HSE06@PBE predicts that CdHgZn2S4 (P3m1) has a calculated smallest direct gap of 1.558 eV.
GW (G0W0 from PBE) predicts that AlBN2 (P-4m2) has a calculated smallest direct gap of 4.446 eV.
GW (G0W0 from PBEsol) predicts that Ga2SeS (P6_3mc) (+2% [1-100] uniaxial strain) has a calculated smallest direct gap of 1.899 eV.
HSE06@PBE predicts that GeSi5N8 (Pm) (-1.5% uniaxial strain along [010]) has a calculated smallest direct gap of 5.673 eV.
HSE06@PBE gives cubic AlKO2 (in the RbAlO2 lattice) a calculated smallest direct gap of 4.450 eV.
DFT (PBEsol) gives rutile-type ZnF2 (+3% [001] uniaxial strain) a calculated smallest direct gap of 3.308 eV. In experiments on unstrained ZnF2 (P42/mnm), the band gap is 7.0 eV.
HSE06@PBE predicts that cubic double perovskite WMgSr2O6 ((001) in-plane biaxial strain of +3.6%) has a calculated smallest direct gap of 4.568 eV. Experimentally, unstrained WMgSr2O6 (I4/m) has an optical gap of 3.6 eV (onset of absorption, approximate).
HSE06@PBE gives Au3RbS2 (C2/m) a calculated smallest direct gap of 2.378 eV.
HSEsol gives InSc2YN4 (I4/mmm) (-4.5% [110] uniaxial strain) a calculated smallest direct gap of 1.495 eV.
PBE0 predicts that CuP2SbSe6 (P-31c) has a calculated smallest direct gap of 2.146 eV.
hybrid DFT (HSE06) predicts that zinc-blende GaAs (F-43m) has a calculated smallest direct gap of 1.399 eV. In the lab, it shows a band gap of 1.42 eV (sphalerite, 298 K).
HSE06@PBE gives InGa2AlP4 (Pm) (+1.5% biaxial strain in the (010) plane, other dimensions held) a calculated smallest direct gap of 1.632 eV.
PBE0@PBE predicts that SnHfSr2O6 (P4/mmm) has a calculated smallest direct gap of 5.544 eV.
DFT (r2SCAN) gives Si3P4 (P63/m) (at 2 GPa) a calculated smallest direct gap of 0.204 eV.
DFT (LDA) gives alpha-GaPO4 (P3121) a calculated smallest direct gap of 4.620 eV. Measurements on GaPO4 (P3121) find a band gap of 7.1 eV.
HSE06@PBE predicts that Ga2Tl2SeTe3 (Fmm2) (-0.75% [100] uniaxial strain) has a calculated smallest direct gap of 0.596 eV.
GW (G0W0 from PBE) gives InScN2 (P4/mmm) (+3.6% [110] uniaxial strain) a calculated smallest direct gap of 0.967 eV.
HSE06@PBE predicts that a two-dimensional (2D) nanosheet of SnSSe (strained +2.4% along both in-plane axes) has a calculated smallest direct gap of 2.151 eV.
hybrid DFT (HSE06) predicts that PbGeSi10 (Cm) has a calculated smallest direct gap of 0.588 eV.
DFT (r2SCAN) gives Bi3SbS6 (R3m) a calculated smallest direct gap of 0.656 eV.
HSE06@PBE gives W4SeTe7 (P3m1) a calculated smallest direct gap of 1.045 eV.
hybrid DFT (HSE06) predicts that ScGaN2 (P3m1) (on the lattice of AlGaN2) has a calculated smallest direct gap of 4.561 eV.
HSE06@PBE gives BiTeCl (P6_3mc) (ε_biax = +4.5% in the (0001) plane, all other strains zero) a calculated smallest direct gap of 1.557 eV. In the lab, unstrained BiTeCl (polar hexagonal layered, P63mc) shows a band gap of 0.7 eV (optical spectroscopy).
DFT (PBEsol) predicts that a two-dimensional (2D) nanosheet of Sn3PbO4 (+2.4% uniaxial strain along the shortest lattice vector, other dimensions fixed) has a calculated smallest direct gap of 2.719 eV.
hybrid DFT (HSE06) predicts that K2Si4O9 (P-1) (-2.4% [100] uniaxial strain) has a calculated smallest direct gap of 6.378 eV.
DFT (PBE) predicts that β-NaS (-0.5% [0001] uniaxial strain) has a calculated smallest direct gap of 1.272 eV.
DFT (r2SCAN) predicts that VPO5 (C2/c) has a calculated smallest direct gap of 1.507 eV.
GW (G0W0 from PBE) gives BaPbSn2O6 (Amm2) (+1.6% biaxial strain in the (001) plane) a calculated smallest direct gap of 2.037 eV.
DFT (r2SCAN) predicts that NaHSeO4 (P2_1/c) (+2.4% [001] uniaxial strain) has a calculated smallest direct gap of 4.425 eV.
GW (G0W0 from PBE) gives scheelite-type ZrSiO4 a calculated smallest direct gap of 6.292 eV.
HSE06@PBE gives cristobalite-type BPO4 (I-4) (-1.6% biaxial strain in the (001) plane) a calculated smallest direct gap of 9.776 eV.
DFT (r2SCAN) predicts that SnSi2O6 (C2) (on the lattice of GeSi2O6) has a calculated smallest direct gap of 4.095 eV.